Computed values

cubic Y3InN (space group No. 221), +1.5% isotropic strain within the (001) plane by PET-OMat-S (machine-learned potential) -> average volume per atom 23 Å³ per atom
triclinic Ag2InAlTe2Se2 (space group No. 1) by r²SCAN -> average volume per atom 29 Å³ per atom
hexagonal LiCdSb (space group No. 186) by PET-OMat-S (machine-learned potential) -> average volume per atom 25 Å³ per atom
rhombohedral zinc silicon nitride (space group No. 166), external pressure of 6 GPa by PET-OMat-S+D3(BJ) (machine-learned potential) -> average volume per atom 8 Å³ per atom
orthorhombic ScNi2Si2 (space group No. 69) by GGA-PBEsol -> average volume per atom 14 Å³ per atom
trigonal Ca3Cu2Zn2P4 (space group No. 164) by GGA-PBEsol -> average volume per atom 18 Å³ per atom [observed: volume = 18.71 Å³/atom (diffraction)]
hexagonal GaBNAs (space group No. 187) by r2SCAN+D3(BJ) -> average volume per atom 16 Å³ per atom
monoclinic Ba2SrZn3O6 (space group No. 5) by r2SCAN+D3(BJ) -> average volume per atom 16 Å³ per atom
tetragonal Ga2SiSe (space group No. 122), -0.5% isotropic strain within the (100) plane by GGA-PBEsol -> average volume per atom 23 Å³ per atom
orthorhombic YNi2GeAs (space group No. 42) by LDA -> average volume per atom 15 Å³ per atom
rhombohedral KF2 (space group No. 166) by r2SCAN-L -> average volume per atom 21 Å³ per atom
Cu2InGaSe4 (space group I-4), +2% uniaxial strain along [110] by GGA-PBEsol -> average volume per atom 23 Å³ per atom
tetragonal Ti2CuAl2 (space group No. 107) by vdW-DF3-opt2 -> average volume per atom 15 Å³ per atom
tetragonal Ga2S2Se (space group No. 109) by r²SCAN -> average volume per atom 25 Å³ per atom
trigonal GaAl2AsBi2 (space group No. 156) by PET-OMat-S (machine-learned potential) -> average volume per atom 30 Å³ per atom
Na3TeF (space group Pm-3m), -1.6% biaxial strain in the (001) plane by mBEEF -> average volume per atom 20 Å³ per atom
Hf2RuRh (space group Fm-3m) by SevenNet-l3i5 (machine-learned potential) -> average volume per atom 17 Å³ per atom
tetragonal HfZr5Rh4Cu2 (space group No. 107), +3% isotropic strain within the (110) plane by r²SCAN -> average volume per atom 18 Å³ per atom
hexagonal Mg3Y3CuSi2 (space group No. 189) by PET-OMat-S (machine-learned potential) -> average volume per atom 21 Å³ per atom
Cd6Te4SSe (space group Cm) by SevenNet-0 (machine-learned potential) -> average volume per atom 33 Å³ per atom
rhombohedral RbInO2 (space group No. 166) by r²SCAN -> average volume per atom 16 Å³ per atom
orthorhombic Ta3Ir6CuAu2 (space group No. 71) by r²SCAN -> average volume per atom 15 Å³ per atom
cubic MgYZnGa (space group No. 216) by r2SCAN+D3(BJ) -> average volume per atom 20 Å³ per atom
monoclinic Cd3Zn2Se3Te2 (space group No. 8) by MACE-MPA-0+D3(BJ) (machine-learned potential) -> average volume per atom 29 Å³ per atom
orthorhombic KInP2S6 (space group No. 44) by vdW-DF3-opt1 -> average volume per atom 24 Å³ per atom
Zr3Au3Cu2 (space group P-62m) by GGA-PBEsol -> average volume per atom 18 Å³ per atom
LiZrRhPb (space group F-43m) by PET-OMAD-S+D3(BJ) (machine-learned potential) -> average volume per atom 16 Å³ per atom
monoclinic SbAs3O2S4 (space group No. 8) by rVV10 -> average volume per atom 20 Å³ per atom
tetragonal BSi2P (space group No. 122) by HSE12 -> average volume per atom 15 Å³ per atom
orthorhombic Nb5Zn (space group No. 65) by r²SCAN -> average volume per atom 17 Å³ per atom
Cr3Si-type Nb3Rh, +0.75% isotropic strain within the (001) plane by HSE -> average volume per atom 17 Å³ per atom [observed: unstrained Nb3Rh (Pm-3n): volume = 16.73 Å³/atom (diffraction)]
tetragonal Cu2AlBS4 (space group No. 82), +0.8% isotropic strain within the (001) plane by HISS -> average volume per atom 16 Å³ per atom